Simulation summary

1. Ga3AsSb2(0 1 0) slab [Imm2, orthorhombic], t_film = 12.7 Å: r²SCAN VBM depth below vacuum 4.77 eV
2. AlGaNAs [Pmm2, orthorhombic], Si atom occupying a N lattice site, substituted fraction x = 1/8: AM05 (remark: doubtful: the average over energy may be far from the value at the Fermi level itself, and can even change the other way) electronic density of states near the Fermi level (within about 0.4 eV) 0.161 states/eV per atom
3. FeSr2H6 [Fm-3m, cubic]: HSE theoretical lowest direct bandgap 3.794 eV
4. BaSrTi2O6 [R3m], neutral O vacancy (5-fold site), 30-atom cell, from the pure elements: GGA-PBEsol formation energy E_f 5.23 eV
5. HfZrNi2Sn2 [R3m]: PET-OMat-S+D3(BJ) (machine-learned potential) (remark: without LO-TO splitting) top zone-centre optical mode 236 cm-1
6. SnC, 2D sheet: PBE+D3(BJ) VBM depth below vacuum 4.53 eV
7. SnPtS4 [P2/m], sheet, 2 layers: PBE+D3(BJ) mean nearest-neighbour (NN) spacing 2.429 Å, thickness d from the bottommost to the topmost atom 8.164 Å, average layer-to-layer distance 5.345 Å
8. SnTiS4 [P3m1, trigonal], In atom occupying a Sn lattice site, substituted fraction x = 1/4: PBE0 (remark: doubtful) total spin moment ms of the cell 0.500 Bohr magnetons, maximum local spin moment 0.059 Bohr magnetons
9. 1T-TiSe2, 2D sheet, layer count 1: DFT-LDA electronic density of states near the Fermi level (within about 0.2 eV) 0.321 states/eV per atom
10. AlBPN [P3m1, trigonal]: GGA-PBE volume per atom 11.6 Å^3/atom
11. TiTaNbC3 [Imm2], (010) surface, 8.8 Å film: GGA-PBE electronic density of states near the Fermi level (within about 0.2 eV) 0.245 states/eV per atom
12. pyrite PtP2: DFT-LDA (remark: doubtful: it includes the strain energy of another functional's geometry) formation energy per atom -0.77 eV atom⁻¹
13. GeSi2 [Pm, monoclinic], Ga atom occupying a Si lattice site (site 6 of 8), 12.5% Ga doping: GGA-PBE theoretical occupied-unoccupied gap 0.000 eV
14. beta-V2Zn2O7(1 1 0) slab [C2/m, monoclinic], t_film = 15.1 Å: LDA+U theoretical VBM–CBM gap 2.45 eV
15. TaTe2 [P6_3mc, hexagonal], 2D sheet, N = 2 layers: DFT-LDA theoretical VBM–CBM gap 0.00 eV; vs observed: bulk TaTe2 (C2/m): band gap = 0 eV (metallic, no gap)
16. ordered Mg0.5Zn0.5O [P3m1, trigonal], neutral Zn vacancy (site 1 of 2), supercell size: 32 atoms, reference: pure elements: MACE-MPA-0+D3(BJ) (machine-learned potential) formation energy E_f 4.70 eV
17. BeLiP(1 0 0) slab [P4/nmm, tetragonal], t_film = 5.4 Å: GGA-PBE mean nearest-neighbour (NN) spacing 2.269 Å, geometric slab thickness excluding atomic radii 3.842 Å, minimum nearest-neighbour distance 2.079 Å
18. Si [P-1, triclinic], neutral lattice vacancy (site 4 of 4), calculated in a cell of 32 atoms: GGA-PBEsol average outward relaxation of the first-neighbor shell around the defect -0.530 Å, greatest distance moved by any host atom 1.997 Å
19. TiNiCu [I4mm], (110) surface, 8.9 Å film: GGA-PBE electronic density of states near the Fermi level (within about 0.2 eV) 0.631 states/eV per atom
20. CrKS2 [R-3m, rhombohedral]: GGA-PBEsol volume per atom 19.6 Å^3/atom; vs observed: volume = 19.99 Å³/atom (diffraction)
21. SnAgLi2 [Fm-3m, cubic]: rSCAN electronic density of states near the Fermi level (within about 0.2 eV) 0.254 states/eV per atom, average band velocity magnitude at EF 11.56 10⁵ m/s
22. Bi2Te3 [R-3m, rhombohedral]: PBE+D3(BJ) lattice constant a 4.384 Å, unit-cell parameter c 30.12 Å, crystallographic density Dx 7.957 g/cm3, mean nearest-neighbour (NN) spacing 3.102 Å, average layer-to-layer distance 10.04 Å; vs observed: a = 4.383, c = 30.487 Å (293 K, maximum-melting composition, slightly Bi-rich), density = 7.86 g/cm³ (trigonal)
23. B2 AlCo(1 1 0) slab, t_film = 8.0 Å: r²SCAN theoretical VBM–CBM gap 0.00 eV; vs observed: bulk AlCo (Pm-3m): band gap = 0 eV (metallic, no gap)
24. Sc5Si3 [P63/mcm]: GGA-PBEsol electronic density of states near the Fermi level (within about 0.4 eV) 0.702 states/eV per atom